First-principles data

Q: What does DFT (PBEsol) give for orthorhombic NaSi2N3 in Cmc2_1, #36?
A: The lattice constant a is 9.493 Å, the cell length b is 5.503 Å, the c lattice constant is 4.882 Å, the density is 3.156 g/cc, the average nearest-neighbour interatomic distance is 1.831 Å and the average bond length from Na to its 5 closest atoms is 2.470 Å.
When NaSi2N3 (Cmc21) is measured, a = 9.468, b = 5.502, c = 4.878 Å (293 K, powder X-ray diffraction, on the paper's own axes).

Q: What does DFT (PBE) give for cobalt-site platinum (site 2 of 2) in monoclinic NiCo4Si10 in C2/m, #12 (25% Pt)?
A: The lattice constant a is 12.74 Å, the cell length b is 3.828 Å, the c lattice constant is 9.471 Å, the mean distance between the dopant and its 8 nearest neighbours is 2.492 Å and the change in average atomic volume is 5.237 %.

Task: estimate the DFT (PBEsol) result for chromium-site titanium in tetragonal FeCr2S4 (iron chromium sulfide) in I4_1/amd, #141 (1 in 8).
Answer: lattice constant a 6.860 Å, c lattice constant 9.690 Å, mean distance between the dopant and its 6 nearest neighbours 2.423 Å and change in average atomic volume 0.027 %

Task: estimate the DFT (PBEsol) result for AlB2-type yttrium disilicide.
Answer: lattice constant a 4.072 Å and c lattice constant 3.890 Å
Experimentally, it has a = 3.85, c = 4.14 Å (AlB2 type).